DFT results

MoVTaC2 [R3m] by GGA-PBEsol → cell volume per atom 11 Å^3/atom
Co2IrTa [P4/mmm] by GGA-PBE → cell volume per atom 13 Å^3/atom
MgCNi3 [Pm-3m], +1% biaxial strain in the (001) plane by GGA-PBEsol → cell volume per atom 11 Å^3/atom
AgRbCl2 [P4/mmm] by PET-OMAD-S (machine-learned potential) → cell volume per atom 27 Å^3/atom
δ-titanium dihydride [Fm-3m] by rev-vdW-DF2 → cell volume per atom 7 Å^3/atom; vs observed: volume = 7.42 Å³/atom (diffraction)
MoTiGe [P3m1] by r²SCAN → cell volume per atom 17 Å^3/atom
zinc-blende gallium(III) arsenide [F-43m], external pressure of 3 GPa by PET-OMAD-S (machine-learned potential) → cell volume per atom 22 Å^3/atom; vs observed: GaAs (F-43m) at ambient pressure: volume = 22.59 Å³/atom (diffraction)
CSi3 [P3m1] by r²SCAN → cell volume per atom 15 Å^3/atom
AlB2-type yttrium diboride, biaxial ε∥ = +0.75%, (10-10) plane by GGA-PBEsol → cell volume per atom 12 Å^3/atom; vs observed: unstrained YB2 (P6/mmm): volume = 12.12 Å³/atom (diffraction)
InPd [Pm-3m] by GGA-PBEsol → cell volume per atom 17 Å^3/atom
Ag [Fm-3m], at 1.5 GPa by GGA-PBE → cell volume per atom 18 Å^3/atom; vs observed: Ag (Fm-3m) at ambient pressure: volume = 16.87 Å³/atom (diffraction)
Nb [Im-3m] by GGA-PBEsol → cell volume per atom 18 Å^3/atom; vs observed: volume = 17.98 Å³/atom (diffraction)
Al3SrBa2Si3H3 [R3] by GGA-PBEsol → cell volume per atom 20 Å^3/atom
AlSb [F-43m] by PET-OMat-S (machine-learned potential) → cell volume per atom 30 Å^3/atom; vs observed: volume = 28.86 Å³/atom (diffraction)
rock-salt muriate of potash [Fm-3m] by GGA-PBE → cell volume per atom 32 Å^3/atom; vs observed: volume = 30.94 Å³/atom (diffraction)
zinc-blende beryllium telluride, external pressure of 1 GPa by PET-OMAD-S+D3(BJ) (machine-learned potential) → cell volume per atom 21 Å^3/atom
iridium(IV) selenide [P42/mnm] by r²SCAN → cell volume per atom 21 Å^3/atom; vs observed: IrSe2 (Pnma): volume = 19.35 Å³/atom (diffraction)
ordered Si0.5Ge0.5 [P-3m1], biaxial ε∥ = +3%, (0001) plane by Tersoff (force field) → cell volume per atom 22 Å^3/atom
AlB2P2As [I-4m2] by PET-OMAD-S (machine-learned potential) → cell volume per atom 15 Å^3/atom
B2NP [P-4m2], +3% uniaxial strain along [001] by optB88-vdW → cell volume per atom 9 Å^3/atom
ordered Ta0.5Nb0.5Mo [Cmm2] by GGA-PBEsol → cell volume per atom 16 Å^3/atom
BeCdSSe [R3m] by PET-OMAD-S (machine-learned potential) → cell volume per atom 21 Å^3/atom
AlScP2 [P-4m2] by GGA-PBEsol → cell volume per atom 23 Å^3/atom
CsCl-type CsBr [Pm-3m] by LDA → cell volume per atom 35 Å^3/atom